DFT results

r²SCAN gives O4PoPu (I41/amd, #141) a volume of 13 Å³/atom.

r²SCAN gives Ca2Mg9Y (R-3m, #166) a volume of 26 Å³/atom.

r²SCAN predicts that Al4BaLa (F-43m, #216) has a volume of 24 Å³/atom.

r²SCAN predicts that AlHfTi4 (Cmmm, #65) has a volume of 18 Å³/atom.

r2SCAN+U gives Ca2CoFeO6 (P-1, #2) a volume of 11 Å³/atom.

r²SCAN predicts that Fe2RhCu (Cmmm) has a volume of 13 Å³/atom.

r2SCAN+U predicts that AgCuF6In (C2/c, #15) has a volume of 15 Å³/atom.

r²SCAN gives CuIn5S8 (P-42m) a volume of 25 Å³/atom.

r²SCAN predicts that Ta2WCu (P4/mmm) has a volume of 16 Å³/atom.

r²SCAN gives AuMn3Pt12 (P4/mmm, #123) a volume of 15 Å³/atom.

r2SCAN+U+rVV10 predicts that LiTl2TiBr6 (C2/m) has a volume of 28 Å³/atom.

r2SCAN+rVV10 predicts that CsH5N2O6S2 (P212121, #19) has a volume of 12 Å³/atom. When it is measured, the volume is 12.69 Å³/atom (295 K, diffraction).

r²SCAN predicts that InPt4Zr (Cmcm, #63) has a volume of 18 Å³/atom.

r2SCAN+rVV10 gives Bi2CY4 (I4/mmm, #139) a volume of 26 Å³/atom.

r2SCAN+rVV10 predicts that C11H11FN2O (P21, #4) has a volume of 9 Å³/atom.

r²SCAN predicts that Sc2MgGeC (P4/mmm) has a volume of 17 Å³/atom.

r²SCAN predicts that Cm2B4O9 (P-1, #2) has a volume of 10 Å³/atom.

r²SCAN gives Cu3Ga3Ti2 (Pmmm, #47) a volume of 14 Å³/atom.

r2SCAN+U+rVV10 gives BaSn2VCl8 (P-1) a volume of 26 Å³/atom.

r2SCAN+U+rVV10 predicts that CsCdMn2Br8 (P-3) has a volume of 31 Å³/atom.

r2SCAN+rVV10 predicts that Cl8KRb3Tl4 (R-3m, #166) has a volume of 33 Å³/atom.

r²SCAN predicts that Mg2Ni2RuZn5 (P4/mbm, #127) has a volume of 14 Å³/atom.

r²SCAN gives B2Cs2O7Pu (C2/c, #15) a volume of 17 Å³/atom.

r²SCAN gives AlPdTb (Pnma, #62) a volume of 20 Å³/atom.

r²SCAN gives TaV3Ru4 (R-3m) a volume of 14 Å³/atom.

r²SCAN predicts that AtBr5Li6 (C2/m, #12) has a volume of 22 Å³/atom.

r²SCAN gives CoNi2Zn3 (Cmmm, #65) a volume of 12 Å³/atom.

r²SCAN gives GeLa4Rh (P21/m, #11) a volume of 31 Å³/atom.

r²SCAN predicts that MgP4Zr3 (P2/c, #13) has a volume of 19 Å³/atom.

r2SCAN+U+rVV10 predicts that Cl8Hg2MnTl (P-1, #2) has a volume of 25 Å³/atom.

r2SCAN+rVV10 predicts that OTl2 (R-3m, #166) has a volume of 23 Å³/atom. Measurements on it find a volume of 22.51 Å³/atom (diffraction).

r²SCAN gives Ni9PrSi2 (I41/amd, #141) a volume of 12 Å³/atom.